Simulation summary

compound	space group	case	theory	remark	result	observed
fcc Ir	Fm-3m	at 7.5 GPa	DFT-r2SCAN	-	density of electronic states g(E) within roughly 0.2 eV on either side of the Fermi level 0.849 states/eV per atom; mean Fermi velocity ⟨vF⟩ 8.392 10⁵ m/s; isotropically averaged Drude plasma energy 10.98 eV; directionally averaged resistivity–mean free path product 3.693 10⁻¹⁶ Ω m²	Ir (Fm-3m): product of resistivity and mean free path 3.8 10⁻¹⁶ Ω m² (film, 295 K, by Fuchs' model, Fuchs-Sondheimer fit of resistivity against thickness)
cubic sodium lithium hydride (Na3LiH4)	Pm-3m, cubic	-	DFT-PBEsol	-	calculated bandgap energy 3.4 eV	-
C15 HfZn2	-	+0.8% biaxial strain parallel to (001)	revPBE	-	average volume per atom 17 Å³/atom	unstrained HfZn2 (Fd-3m): volume 16.34 Å³/atom (diffraction)
Heusler TiNi2Ga	Fm-3m	-	revTPSS	-	average volume per atom 12 Å³/atom	volume 12.71 Å³/atom (diffraction)
tetragonal scandium aluminum nitride (ScAlN2)	P-4m2, tetragonal	(001) in-plane biaxial strain of +2%, no out-of-plane cell relaxation	DFT-PBEsol	-	ΔE vs. the undeformed cell 10.25 meV per atom; half-trace of the in-plane stress tensor (compression negative) 6.660 GPa	-
2H-LiNbS2	-	under uniaxial strain of -1.5% in the [0001] direction	DFT-PBEsol	-	average volume per atom 15 Å³/atom	unstrained LiNbS2 (P63/mmc): volume 15.49 Å³/atom (diffraction)
rhombohedral RbO3Cl	R3m, rhombohedral	-	MACE-MPA-0 (machine-learned potential)	doubtful: it relaxed to a cell whose proportions differ from the given one's by over 8%	compression modulus 20 GPa	-
rock-salt strontium sulphide	-	-	revPBE	-	average volume per atom 29 Å³/atom	volume 27.27 Å³/atom (diffraction)
antiperovskite Ni3InN	-	-	DFT-r2SCAN	-	density of electronic states g(E) within roughly 0.2 eV on either side of the Fermi level 0.323 states/eV per atom; isotropically averaged Drude plasma energy 3.011 eV; directionally averaged resistivity–mean free path product 20.80 10⁻¹⁶ Ω m²	-
antiperovskite Lu3InN	Pm-3m, cubic	-	DFT (LDA)	-	average volume per atom 19 Å³/atom	volume 20.39 Å³/atom (diffraction)
rock-salt NbC	Fm-3m	+1.6% biaxial strain in the (111) plane	DFT-r2SCAN	-	ab-plane ρ × λ 7.317 10⁻¹⁶ Ω m²; bulk resistivity × MFP, c direction 7.018 10⁻¹⁶ Ω m²; ΔE vs. the undeformed cell 10.54 meV per atom; half-trace of the in-plane stress tensor (compression negative) 9.193 GPa	-
bct elemental tin	I4/mmm, tetragonal	-	DFT-r2SCAN	-	density of electronic states g(E) within roughly 0.2 eV on either side of the Fermi level 0.520 states/eV per atom; mean Fermi velocity ⟨vF⟩ 15.93 10⁵ m/s	-